{"formula": "Zr5Cd2C3", "sg": "#166", "xc": "TM", "cell volume per atom [Å³ per atom]": 17}
{"formula": "C2H9N4S4P", "sg": "Cc", "xc": "MACE-MPA-0+D3(BJ) (machine-learned potential)", "cell volume per atom [Å³ per atom]": 13}
{"formula": "InAl4P4Sb", "sg": "#160", "xc": "PBEsol", "cell volume per atom [Å³ per atom]": 23}
{"formula": "CoNiAg2", "sg": "P-6m2", "xc": "SOGGA", "cell volume per atom [Å³ per atom]": 14}
{"formula": "OsO4", "sg": "I-42m", "xc": "sX-LDA", "cell volume per atom [Å³ per atom]": 14, "measured": "OsO4 (C2): volume 16.43 Å³/atom (diffraction)"}
{"formula": "Cu4ZnCdAl2Te8", "sg": "Amm2", "case": "-1% biaxial strain in the (001) plane", "xc": "PBEsol", "cell volume per atom [Å³ per atom]": 27}
{"formula": "C4H10F4GeS2", "sg": "#14", "case": "at p = 1.5 GPa", "xc": "rVV10", "cell volume per atom [Å³ per atom]": 9, "measured": "C4H10F4GeS2 (P21/c) at ambient pressure: volume 10.28 Å³/atom (120 K, diffraction)"}
{"formula": "SiAs2O7", "sg": "P63/m", "xc": "PBEsol", "cell volume per atom [Å³ per atom]": 13}
{"formula": "Cd2GaBiO6", "sg": "#146", "xc": "HSE06", "cell volume per atom [Å³ per atom]": 12}
{"formula": "HfNi2Ru4Zn", "sg": "#38", "case": "biaxial ε∥ = -2.25%, (001) plane", "xc": "r2SCAN", "cell volume per atom [Å³ per atom]": 13}
{"formula": "Ag8Pb", "sg": "#139", "xc": "PBEsol", "cell volume per atom [Å³ per atom]": 18}
{"formula": "C10H15N3O8", "sg": "#1", "xc": "r²SCAN+D3(BJ)", "cell volume per atom [Å³ per atom]": 8, "measured": "volume 8.78 Å³/atom (291 K, diffraction)"}
{"formula": "Rh4PtNi", "sg": "#6", "xc": "PBEsol", "cell volume per atom [Å³ per atom]": 13}
{"formula": "Hg5BeS3Se3", "sg": "#156", "xc": "PBEsol", "cell volume per atom [Å³ per atom]": 25}
{"formula": "WRh2Co", "sg": "#40", "xc": "PBEsol", "cell volume per atom [Å³ per atom]": 13}
{"formula": "C18H14N2O2Se2", "sg": "#14", "xc": "rVV10", "cell volume per atom [Å³ per atom]": 10}
{"formula": "InSnCrCl6", "sg": "#143", "xc": "r²SCAN+rVV10", "cell volume per atom [Å³ per atom]": 25}
{"formula": "β-WSi2", "xc": "PET-OMat-S (machine-learned potential)", "cell volume per atom [Å³ per atom]": 14, "measured": "WSi2 (I4/mmm): volume 13.48 Å³/atom (diffraction)"}
{"formula": "Ir3Al", "sg": "#140", "case": "at p = 15 GPa", "xc": "PBEsol", "cell volume per atom [Å³ per atom]": 13}
{"formula": "Cd2Hg2S3Se", "sg": "Pm", "case": "-0.75% biaxial strain in the (010) plane", "xc": "PET-MAD-S 1.6 (machine-learned potential)", "cell volume per atom [Å³ per atom]": 26}
{"formula": "Y3PSb2", "sg": "#164", "case": "biaxial ε∥ = -0.75%, (0001) plane", "xc": "PET-OMAD-S (machine-learned potential)", "cell volume per atom [Å³ per atom]": 26}
{"formula": "ordered CaTe0.5Se0.5", "sg": "#123", "xc": "PBEsol", "cell volume per atom [Å³ per atom]": 26}
{"formula": "Bi2InS4I", "sg": "C2/m", "case": "-1.5% biaxial strain in the (001) plane", "xc": "PET-MAD-S 1.6 (machine-learned potential)", "cell volume per atom [Å³ per atom]": 27}
{"formula": "brannerite-type ZnV2O6", "sg": "C2/m", "case": "-1.5% biaxial strain in the (010) plane", "xc": "PBEsol", "cell volume per atom [Å³ per atom]": 11, "measured": "unstrained ZnV2O6 (C2): volume 11.07 Å³/atom (diffraction)"}
{"formula": "Ag4Co", "sg": "#72", "xc": "r2SCAN", "cell volume per atom [Å³ per atom]": 17}
{"formula": "FeCo2Pt5Ni2", "sg": "#10", "xc": "HSE06", "cell volume per atom [Å³ per atom]": 14}
{"formula": "Rb2Ga2PbSn", "sg": "P4mm", "xc": "r2SCAN", "cell volume per atom [Å³ per atom]": 33}
{"formula": "Sb2SSeTe", "sg": "#12", "case": "biaxial ε∥ = -2%, (100) plane", "xc": "PBEsol+D3", "cell volume per atom [Å³ per atom]": 26}
{"formula": "C15 LaOs2", "xc": "PBEsol", "cell volume per atom [Å³ per atom]": 19, "measured": "volume 19.29 Å³/atom (diffraction)"}
{"formula": "Ti3C2", "sg": "P-3m1", "xc": "r²SCAN+SOC", "cell volume per atom [Å³ per atom]": 12}
{"formula": "ordered Rb0.4Na0.6Br", "sg": "#12", "xc": "PBEsol", "cell volume per atom [Å³ per atom]": 32}
{"formula": "chalcopyrite AgGaTe2", "xc": "r2SCAN", "cell volume per atom [Å³ per atom]": 31, "measured": "volume 29.51 Å³/atom (diffraction)"}